{"compound": "InGa3Te3S", "space_group": "P3m1, trigonal", "system": "biaxial ε∥ = -1%, (0001) plane", "method": "SCAN+rVV10", "E(ε) − E(0) [meV atom⁻¹]": 1.573, "average in-plane stress (tensile positive) [GPa]": -0.881}
{"compound": "TiTaCo2Si2", "space_group": "Amm2", "system": "-1.2% biaxial strain in the (010) plane", "method": "DFT (PBEsol)", "lowest optical phonon frequency at Γ (imaginary shown as negative) [cm^-1]": 104.1}
{"compound": "Cs2TaBiO6", "space_group": "Fm-3m, cubic", "method": "DFT (PBEsol)", "V/N [A^3/atom]": 14.9}
{"compound": "IrPS", "space_group": "P213, cubic", "system": "+3.6% [001] uniaxial strain", "method": "HSE03", "lowest optical phonon frequency at Γ (imaginary shown as negative) [cm^-1]": 135.9}
{"compound": "Ni3Sn", "space_group": "I4/mmm, tetragonal", "system": "biaxial ε∥ = -3%, (110) plane", "method": "rev-vdW-DF2", "electronic DOS in a window of about ±0.2 eV centered on the Fermi energy [states/eV per atom]": 0.636, "Fermi-surface average of vF [10⁵ m/s]": 4.213}
{"compound": "L12 VIr3", "method": "DFT-LDA", "V/N [A^3/atom]": 13.4, "measured": "volume 13.85 Å³/atom (diffraction)"}
{"compound": "ZnHf4InC2", "space_group": "P-6m2, hexagonal", "system": "keeping the MgHf4InC2 lattice", "method": "SCAN+rVV10", "electronic DOS in a window of about ±0.2 eV centered on the Fermi energy [states/eV per atom]": 0.434}
{"compound": "Hf2C", "space_group": "P-31m", "method": "r2SCAN+SOC", "V/N [A^3/atom]": 16.1}
{"compound": "AgHg2BSe2S2", "space_group": "Pmn21, orthorhombic", "method": "r2SCAN meta-GGA", "conduction-band effective mass [m0]": 0.09}
{"compound": "ScTiCo2", "space_group": "I4/mmm, tetragonal", "method": "r2SCAN meta-GGA", "remark": "doubtful", "V/N [A^3/atom]": 14.4}
{"compound": "GeClBr", "space_group": "C2/m, monoclinic", "system": "P = 1 GPa", "method": "r2SCAN meta-GGA", "theoretical electronic band gap [eV]": 2.66}
{"compound": "BaAgZnAs2", "space_group": "I-4m2, tetragonal", "method": "r2SCAN meta-GGA", "electronic DOS in a window of about ±0.2 eV centered on the Fermi energy [states/eV per atom]": 0.397, "isotropically averaged Drude plasma energy [eV]": 3.567, "intraband plasma frequency ωp (E ∥ ab) [eV]": 3.392, "c-axis Drude plasma frequency [eV]": 3.893, "ρ0λ averaged over transport directions [10⁻¹⁶ Ω m²]": 21.91, "basal-plane ρλ [10⁻¹⁶ Ω m²]": 22.78}